Simulation summary

formula  space group  case  experiment  functional  V/N [Å³/atom]
BaCuAgVS$_{4}$  C2, #5  -  -  PET-OMat-S (machine-learned potential)  23.2
magnesium metasilicate ilmenite  -  -  volume 8.75 Å³/atom (diffraction)  r²SCAN  8.7
Sr2Ru4Si3Ge  Amm2  at 2.5 GPa  -  r²SCAN  18.0
Ti$_{5}$Ru  P4/mmm, #123  -  -  AM05  15.8
RbLiGa2S4  I-4  +2% biaxial strain in the (100) plane  -  HSE06  24.6
VPt$_{3}$  Pm$\bar{3}$m, #221  under uniaxial strain of +1.5% in the [001] direction  unstrained VPt3 (Pm-3m): volume 14.49 Å³/atom (diffraction)  r2SCAN+rVV10  14.8
Hf$_{2}$AlSiGe  Cm, #8  -  -  PET-OMAD-S (machine-learned potential)  16.9
ordered CdS$_{0.8}$Se$_{0.2}$  Cm, #8  under uniaxial strain of +1.5% in the [010] direction  -  PBEsol  25.4
BaAg$_{2}$Sn$_{2}$  I4/mmm, #139  biaxially strained by +0.75% in the (100) plane  unstrained BaAg2Sn2 (I4/mmm): volume 26.26 Å³/atom (diffraction)  PBEsol  26.3
Nb2Si3C5  P3m1  -  -  HSE06  11.8
SrMg$_{3}$O$_{4}$  Pm$\bar{3}$m, #221  -  -  AM05  12.0
SrHN  Cmcm, #63  -  -  r²SCAN  15.0